Simulation summary

In the lab, unstrained BeGeN2 (Pmc21) shows a band gap of 4.9 eV (powder, diffuse reflectance). We ran HSE03 on chalcopyrite BeGeN$_{2}$ (+2.4% biaxial strain in the (001) plane) and found that its calculated band gap is 3.99 eV.

When CsRb$_{3}$K$_{2}$As$_{2}$ (space group #156) (at 2 GPa) is calculated with HSE, the calculated band gap is 0.69 eV.

We ran HSE on YNaSTe (space group #160) and found that its calculated band gap is 1.98 eV.

When MgZr$_{2}$N (space group #160) is calculated with HSE, the calculated band gap is 0.00 eV.

We ran r2SCAN+rVV10 on In4Al4NAs7 (space group R3m) and found that its calculated band gap is 0.00 eV.

When GdIr2Ga2 (space group I4/mmm) (-2% uniaxial strain along [001]) is calculated with PBEsol+U, the calculated band gap is 0.00 eV.

As measured, MnGa4 (Im-3m) at ambient pressure has a band gap of 0 eV (a metal, no gap). We ran WC on MnGa$_{4}$ (space group #229) (at 4 GPa) and found that its calculated band gap is 0.00 eV.

Experimentally, unstrained NbAs2 (C2/m) has a band gap of 0 eV (a metal, no gap). We ran HSE on NbAs$_{2}$ (space group #12) (+1.5% biaxial strain in the (001) plane) and found that its calculated band gap is 0.00 eV.

In experiments on Ga2Te2Se (defect zincblende with ordered vacancy planes, F-43m), the band gap is 1.22 eV (optical transmission and reflectance). When Ga2Te2Se (space group Cm) is calculated with HSE06+D3(BJ), the calculated band gap is 0.79 eV.

We ran LDA on Bi₂CeLi₃ (space group P3̄m1) (biaxial ε∥ = +0.75%, (101̄0) plane) and found that its calculated band gap is 0.00 eV.

When Cu3PdNi4 (space group R-3m) is calculated with r²SCAN, the calculated band gap is 0.00 eV.

We ran HISS on HfZr$_{2}$Cu (space group #123) and found that its calculated band gap is 0.00 eV.